First-principles data

Within PET-OMat-S+D3(BJ) (machine-learned potential), Al2NP in R3m (+1% biaxial strain in the (11-20) plane) is found to have a volume of 15.0 Å³ per atom.
antiperovskite Sc₃InN in Pm-3m (-1% (001) biaxial strain) was studied in PET-OMat-S (machine-learned potential), where its volume equals 17.6 Å³ per atom. In experiments on unstrained Sc3InN (Pm-3m), the volume is 17.60 Å³/atom (diffraction).
Within Stillinger-Weber (force field), CdZn₂SSe₂ in Cm (-1% uniaxial strain parallel to [100]) is found to have a volume of 23.3 Å³ per atom.
Mn3AlB in Pm-3m (at 10 GPa) was studied in GGA-PBE, where its volume equals 11.2 Å³ per atom.
K₂Sr₃La₂O₇ in Immm (+2.4% uniaxial strain parallel to [100]) was studied in optB88-vdW, where its volume equals 18.8 Å³ per atom.
cubic CdF₂ (-1.2% (001) biaxial strain) was studied in MACE-MPA-0 (machine-learned potential), where its volume equals 13.6 Å³ per atom. Experimentally, unstrained CdF2 (Fm-3m) has a volume of 13.03 Å³/atom (diffraction).
SiGe in Cm (+1.6% biaxial strain in the (001) plane) was studied in GGA-PBE, where its volume equals 22.7 Å³ per atom.
Ge₂BiGaTe₅ in P3m1 (-1.5% (0001) biaxial strain) was studied in rev-vdW-DF2, where its volume equals 28.6 Å³ per atom.
TaP in I41md was studied in GGA-PBE, where its volume equals 15.8 Å³ per atom.
NbZr2Mo3N6 in P3m1 was studied in GGA-PBE, where its volume equals 11.0 Å³ per atom.
Bi₂Sb₂Se₃Te₃ in Cm (-2% uniaxial strain parallel to [010]) was studied in PBE+D3(BJ), where its volume equals 29.7 Å³ per atom.
Within GGA-PBEsol, ilmenite LiNbO₃ (at a pressure of 4 GPa) is found to have a volume of 10.6 Å³ per atom. Experimentally, LiNbO3 (R-3) at ambient pressure has a volume of 11.26 Å³/atom (diffraction).
AgO in P42/mmc (+1.5% biaxial strain in the (001) plane) was studied in r²SCAN, where its volume equals 14.7 Å³ per atom. In the lab, unstrained AgO (C2/c) shows a volume of 13.33 Å³/atom (diffraction).
Cd₂SeTe in Amm2 was studied in GGA-PBE, where its volume equals 28.6 Å³ per atom.
Within DFT-LDA, MoSn₂S₆ in R-3 is found to have a volume of 20.3 Å³ per atom.
IrRh in P4/mmm (-0.75% biaxial strain in the (001) plane) was studied in vdW-DF-cx, where its volume equals 13.7 Å³ per atom.
Ag₄Ga₇Al in Amm2 was studied in PET-OMat-S (machine-learned potential), where its volume equals 20.1 Å³ per atom.
L12 MnPt₃ was studied in PET-OMat-S (machine-learned potential), where its volume equals 15.1 Å³ per atom. When MnPt3 (Pm-3m) is measured, the volume is 14.80 Å³/atom (diffraction).
Within DFT-LDA, PdB₃P₃ in Amm2 is found to have a volume of 15.7 Å³ per atom.
Within PET-OMAD-S (machine-learned potential), Na₂Au₂PbGe in Cm (+4.5% (001) biaxial strain) is found to have a volume of 23.3 Å³ per atom.
Within PBE+U, NaNi₃F₇ in Imma is found to have a volume of 12.0 Å³ per atom.
Co₃Pd₅Ni₂ in P3m1 (+1.5% uniaxial strain parallel to [11-20]) was studied in GGA-PBE, where its volume equals 13.4 Å³ per atom.
Within r²SCAN, CuAlO₂ in R-3m is found to have a volume of 9.2 Å³ per atom. Experiment gives it a volume of 10.04 Å³/atom (diffraction).
Within PET-OMat-S (machine-learned potential), BaFe₂ZrO₆ in P4/mmm is found to have a volume of 12.1 Å³ per atom.
Within GGA-PBEsol, cubic Cs₂ZrI₆ is found to have a volume of 42.5 Å³ per atom.
Within SevenNet-l3i5 (machine-learned potential), HfNb₃O₈ in I-42m is found to have a volume of 11.2 Å³ per atom.
Within PET-OMAD-S (machine-learned potential), Mg₂CdZn₂O₅ in R3m (-3% uniaxial strain parallel to [0001]) is found to have a volume of 12.5 Å³ per atom.
Within PET-OMat-S (machine-learned potential), HgMn3Te4 in P-3m1 is found to have a volume of 26.9 Å³ per atom.
NaTaS₃ in R3m (at a pressure of 2 GPa) was studied in AM05, where its volume equals 21.7 Å³ per atom.
Pd4Ni3 in R-3m (+3% biaxial strain in the (0001) plane) was studied in MACE-MPA-0 (machine-learned potential), where its volume equals 14.2 Å³ per atom.
Cd2GeZnSe4 in Amm2 (at 6 GPa) was studied in PBE+D3(BJ), where its volume equals 20.0 Å³ per atom.
Within DFT-LDA, CoGe₂ in Cmce is found to have a volume of 13.8 Å³ per atom.